Formula & Space group & System & Theory & Remark & Result & experiment \\
\hline
Zr4TiC2Se & P-6m2 & - & hybrid DFT (HSE06) & - & volume 16.8 Å³/atom & - \\
tetragonal Al4 Ru5 Ti1 & P4/mmm & at a pressure of 5 GPa & DFT (LDA) & - & density of states within about 0.2 eV of the Fermi level 0.751 states/eV per atom & - \\
monoclinic Ba2 Ca1 Sr1 Te4 & P2/m & - & PET-OMat-S (machine-learned potential) & - & shear modulus (Hill average) 18.15 GPa; Young's modulus (Hill average) 45.42 GPa; Poisson's ratio (Hill average) 0.251; longitudinal speed of sound in a polycrystal 3.387 km/s; transverse speed of sound in a polycrystal 1.953 km/s; elastic Debye temperature 189.1 K & - \\
tetragonal Co1 Ge3 La1 & I4mm & - & DFT (PBEsol) & - & density of states within about 0.2 eV of the Fermi level 0.374 states/eV per atom & - \\
monoclinic Cr5 Rb1 S8 & C2/m & (001) biaxial strain, ε = +1.5% & DFT (PBEsol) & - & volume 18.5 Å³/atom & unstrained Cr5 Rb1 S8 (C2/m): volume 18.40 Å³/atom (diffraction) \\
tetragonal Cd1 Li2 Mg1 Sb2 & P-4m2 & - & MACE-MPA-0+D3(BJ) (machine-learned potential) & without LO-TO splitting & highest zone-center phonon 312 cm-1 & - \\
orthorhombic F3 P1 & Ama2 & - & r2SCAN+D3(BJ) & - & electron effective mass 2.01 m_e & - \\
tetragonal Co4 Mo5 Nb1 & P4/mmm & - & DFT (PBEsol) & - & magnetic moment 0.08 μB/atom & - \\
FeB-type TiSi & Pnma & +2.4% shear strain between [001] and [100] & hybrid DFT (HSE06) & - & calculated band gap 0.00 eV & unstrained TiSi (Pnma): band gap 0 eV (metallic, no gap) \\
orthorhombic Br1 F1 Pb1 & Cmcm & - & rVV10 & - & density 6.226 g/cm³; mean distance to the nearest neighbour 2.628 Å; lattice constant a 6.145 Å; lattice constant b 11.73 Å; lattice constant c 4.529 Å; mean distance from the Pb site to its 3 nearest neighbours 2.435 Å & - \\
trigonal Lu1 Mg1 Ni2 P2 & P-3m1 & - & DFT (r2SCAN) & - & bulk modulus 114 GPa & - \\
tetragonal Co1 Ni1 Pt1 Ru3 & P4mm & - & WC & - & density of states within about 0.2 eV of the Fermi level 1.343 states/eV per atom; spin polarisation near the Fermi level -3.42 %; largest spin moment on one atom 0.905 μB & - \\
trigonal Ge2 Se1 Sn1 Te2 & P-3m1 & (11-20) biaxial strain, ε = +2% & DFT (r2SCAN) & - & density of states within about 0.2 eV of the Fermi level 0.026 states/eV per atom; energy relative to the unstrained cell 6.860 meV/atom; mean in-plane stress, positive in tension 2.054 GPa & - \\
monoclinic As2 Bi1 Ca4 Cd2 Sb1 & Cm & - & DFT (PBEsol) & - & electron effective mass 0.09 m_e & - \\
hexagonal Ga2 N6 Na3 Sc3 & P-6 & (0001) biaxial strain, ε = -0.8% & mBJ & - & calculated band gap 0.70 eV & - \\
cubic F2 Ni1 & Pa-3 & at the lattice parameters of PdF2 & DFT (r2SCAN) & - & largest spin moment on one atom 1.800 μB & unstrained F2 Ni1 (tetragonal, P42/mnm): ordered moment 2 μB (for Ni, 23 K) \\
cubic Cr1 Se4 Zn3 & P-43m & collinear AFM, moments changing sign from one (110) plane to the next & hybrid DFT (HSE06) & - & magnetic moment 0.00 μB/atom & - \\
monoclinic Ag4 Hf2 S1 Se5 & Pm & - & DFT (PBEsol) & - & volume 24.6 Å³/atom & - \\
orthorhombic Ni1 Pt1 & Pmmn & uniaxial strain ε = +1% along [001] & EAM (force field) & - & volume 12.7 Å³/atom & - \\
orthorhombic Ag2 Cu4 Pt1 & Imm2 & - & DFT (LDA) & - & density of states within about 0.2 eV of the Fermi level 0.327 states/eV per atom & - \\
monoclinic Al7 As7 In1 P1 & Cm & (100) biaxial strain, ε = +1.5% & DFT (r2SCAN) & - & lattice constant a 13.29 Å; lattice constant b 4.090 Å; lattice constant c 14.17 Å; density 3.763 g/cm³; mean distance to the nearest neighbour 2.459 Å; shortest distance from P to its first shell of neighbours 2.410 Å & - \\
Ti5CrN6 & C2/m & - & DFT (r2SCAN) & not the ground state & magnetic moment 0.21 μB/atom & - \\
hexagonal Ga1 Rh1 Zr1 & P-6m2 & - & DFT (r2SCAN) & - & density 8.674 g/cm³; mean distance to the nearest neighbour 2.663 Å; lattice constant a 4.364 Å; lattice constant c 3.062 Å; shortest distance from Rh to another atom 2.520 Å & - \\
cubic As4 Hf4 Ir1 Rh3 & P-43m & - & PET-OMAD-S+D3(BJ) (machine-learned potential) & - & bulk modulus 185 GPa & - \\